As measured, the (110) surface of InP (F-43m) has a surface energy of 0.86 J/m² ((110) face, fracture surface energy). With SevenNet-0+D3(BJ) (machine-learned potential), we obtain for the (1 1 0) face of zinc-blende indium(III) phosphide (film 12.5 angstroms in thickness) a specific surface energy of 0.7 J/m2.
Calculations on Sn substituting for Zn (site 3 of 4) in MgZnO2 (P3m1) (1 in 12) with DFT-r2SCAN yield a lattice parameter a of 3.270 Å, a unit-cell edge length c of 20.80 Å, an average distance from the impurity site to the 4 nearest atoms of 2.281 Å and a change in average atomic volume of 1.959 %.
In experiments on GeS (Pnma), the electron affinity is 4.11 eV (photoemission ionisation energy minus band gap). Calculations on a free-standing 2D crystal of α-germanium monosulfide (2 monolayers) with rSCAN yield an electron affinity (EA) of 3.5 eV.
With DFT-PBE, we obtain for the (1 1 0) face of Ti<sub>2</sub>ZnSn (#47) (film 7.1 angstroms in thickness) a calculated band gap of 0.0 eV.
With PBE+D3, we obtain for the (11-20) face of PbSiC<sub>2</sub> (#160) (film 8.5 angstroms in thickness) (remark: doubtful: it includes the strain energy of another functional's geometry) a specific surface energy of 1.4 J/m2.
Calculations on InGaAl2Sb4 (Cm) with DFT-r2SCAN yield a heat of formation of -0.2 eV per atom.
With DFT-PBEsol, we obtain for the point defect Ag<sub>Pd</sub> in PdNiSi<sub>2</sub> (#31) (1 of 8 replaced) a substitution energy E<sub>sub</sub> of 2.2 eV.
Calculations on a (110) film of Li (about 10 Å thick, with Ag for the outermost Li) with DFT-r2SCAN yield a density of states within about 0.2 eV of the Fermi energy of 0.314 states/eV per atom.
Calculations on LaIrSi<sub>3</sub> (#107) with AM05 yield a density of states within about 0.4 eV of the Fermi energy of 0.318 states/eV per atom.
Calculations on the (1 0 0) face of Hf<sub>3</sub>Ge<sub>2</sub> (#127) (film 3.5 angstroms in thickness) with DFT-PBEsol yield a vacuum work function of 4.0 eV.
Calculations on GeSiCSn (Pm) with vdW-DF-cx yield a density of states within about 0.4 eV of the Fermi energy of 0.094 states/eV per atom.
Experiment gives bulk C (adamantine) a band gap of 5.6 eV (300 K). With DFT-PBEsol, we obtain for the (0001) surface of lonsdaleite (C) (P63/mmc) (10.4 Å film, hydrogen-capped) a calculated band gap of 2.5 eV.